{"formula": "Cu2Ni2Co", "sg": "#160", "xc": "EAM (force field)", "lowest zone-center optical phonon frequency (negative if imaginary) [cm^-1]": 77.47}
{"formula": "Al2GaInSb4", "sg": "#1", "case": "50% unlike-species pairs, P1 ordering", "xc": "PBEsol", "atomic volume [Å³/atom]": 30}
{"formula": "AgSc2SiN4", "sg": "#187", "xc": "PBEsol", "atomic volume [Å³/atom]": 12}
{"formula": "Sc2GaAlO6", "sg": "R3", "xc": "r²SCAN", "atomic volume [Å³/atom]": 10}
{"formula": "CaKF3", "sg": "#221", "xc": "PET-OMat-S (machine-learned potential)", "bulk modulus K [GPa]": 48}
{"formula": "Ca2H3NO6", "sg": "P-62m", "xc": "PBEsol", "remark": "doubtful: the cell is unstable against strain in DFT", "elastic constant C11 [GPa]": 109.5, "elastic constant C12 [GPa]": 68.04, "elastic constant C13 [GPa]": 35.98, "elastic constant C33 [GPa]": 134.9, "elastic constant C44 [GPa]": -941.2, "Voigt–Reuss–Hill shear modulus [GPa]": 27.67}
{"formula": "Hf9Mo4Ni", "sg": "P63/mmc", "xc": "PBE", "maximum site-projected spin moment [μB]": 0.000}
{"formula": "GaB5N5Sb", "sg": "P3m1", "xc": "r²SCAN+rVV10", "atomic volume [Å³/atom]": 10}
{"formula": "Ti2SrBaO6", "sg": "#225", "case": "+3% [111] uniaxial strain, lateral dimensions fixed", "xc": "CHGNet 0.3.0 (machine-learned potential)", "lowest zone-center optical phonon frequency (negative if imaginary) [cm^-1]": -230.4}
{"formula": "Mn6GaBi", "sg": "P-6m2", "xc": "SevenNet-0 (machine-learned potential)", "formation energy per atom [eV atom⁻¹]": 0.2}
{"formula": "theta-CuGa2", "sg": "P4/mmm", "xc": "LDA", "atomic volume [Å³/atom]": 15, "measured": "volume 15.59 Å³/atom (diffraction)"}
{"formula": "GaInCu2Se4", "sg": "#82", "case": "+2% (001) biaxial strain", "xc": "RPBE+D3", "atomic volume [Å³/atom]": 24}
{"formula": "PdPtSbAs", "sg": "P3m1", "xc": "revTPSS", "density of electronic states g(E) within roughly 0.2 eV on either side of the Fermi level [states/eV per atom]": 0.531, "mean carrier speed at the Fermi energy [10⁵ m/s]": 6.255}
{"formula": "α-LiAlO2", "sg": "R-3m", "case": "+1.6% uniaxial strain along [1-100]", "xc": "PBE", "calculated Eg^dir [eV]": 6.069}
{"formula": "Nb3HfN4", "sg": "#44", "case": "+3% (100) biaxial strain", "xc": "r²SCAN", "atomic volume [Å³/atom]": 11}
{"formula": "wurtzite BeSe", "xc": "r²SCAN", "CBM effective mass [m_e]": 0.39}
{"formula": "TaZr2HfO8", "sg": "#115", "xc": "LAK", "remark": "doubtful", "density of electronic states g(E) within roughly 0.4 eV on either side of the Fermi level [states/eV per atom]": 0.304}
{"formula": "Al3Ni2", "sg": "R-3m", "case": "+2% uniaxial strain along [0001]", "xc": "EAM (force field)", "atomic volume [Å³/atom]": 14}
{"formula": "SnWS4", "case": "two-dimensional (2D) nanosheet", "xc": "r²SCAN", "E_vac − EF [eV]": 5.7}
{"formula": "CrPS4", "sg": "#12", "xc": "rVV10", "a [Å]": 10.98, "lattice parameter b [Å]": 7.334, "length of lattice vector c [Å]": 6.119, "ρ_calc [g/cm3]": 2.847, "mean nearest-neighbour distance [Å]": 2.131, "β (conventional cell) [°]": 92.11, "measured": "a = 10.857, b = 7.248, c = 6.142 Å (powder X-ray diffraction, on the paper's own axes); CrPS4 (C2): density 2.88 g/cm³ (directly measured density)"}
{"formula": "I2O5", "sg": "P21/c", "case": "+1.5% biaxial strain in the (010) plane", "xc": "PBEsol", "strain energy per atom [meV per atom]": 1.172, "half-trace of the in-plane stress tensor (compression negative) [GPa]": 0.774}
{"formula": "TlMg10As", "sg": "#38", "xc": "PBEsol", "formation energy per atom [eV atom⁻¹]": 0.0}
{"formula": "Pb2ZnSeTe2", "sg": "P3m1", "case": "at 1.5 GPa", "xc": "LDA", "atomic volume [Å³/atom]": 27}
{"formula": "ZnSrNF", "sg": "#129", "xc": "PBEsol", "remark": "doubtful", "harmonic mean of the directional hole effective masses [m_e]": 0.729}
{"formula": "Pb8CaBa7O24", "sg": "#221", "xc": "SevenNet-l3i5+D3(BJ) (machine-learned potential)", "atomic volume [Å³/atom]": 16}
{"formula": "HgLiNa", "sg": "#187", "case": "in the NaAuHg lattice", "xc": "PBE", "elastic constant C13 [GPa]": 14.07, "elastic constant C33 [GPa]": 25.93, "elastic constant C44 [GPa]": 6.47, "νH": 0.325, "polycrystalline P-wave velocity [km/s]": 2.432, "transverse acoustic velocity vT in polycrystalline form [km/s]": 1.239}
{"formula": "NbZr3N4", "sg": "#74", "xc": "r²SCAN", "formation energy per atom [eV atom⁻¹]": -1.8}
{"formula": "rhombohedral Al4C3", "sg": "#166", "case": "+1.5% (0001) biaxial strain", "xc": "LDA", "remark": "doubtful", "CBM effective mass [m_e]": 0.34}
{"formula": "NiCl2", "case": "two-dimensional (2D) nanosheet", "xc": "MACE-MPA-0+D3(BJ) (machine-learned potential)", "remark": "without LO-TO splitting", "highest phonon wavenumber at q = 0 (without LO–TO splitting) [cm^-1]": 272}
{"formula": "MnB2", "sg": "P6/mmm", "xc": "PBEsol", "remark": "not the ground state", "atomic volume [Å³/atom]": 7, "measured": "volume 7.92 Å³/atom (diffraction)"}
{"formula": "anti-K2NiF4-type Ca4P2O", "case": "+2.25% (110) biaxial strain", "xc": "GLLB-SC", "CBM effective mass [m_e]": 0.34}
{"formula": "AlTaO4", "sg": "I-4m2", "xc": "MACE-MPA-0+D3(BJ) (machine-learned potential)", "atomic volume [Å³/atom]": 12, "measured": "AlTaO4 (C2/m): volume 11.73 Å³/atom (diffraction)"}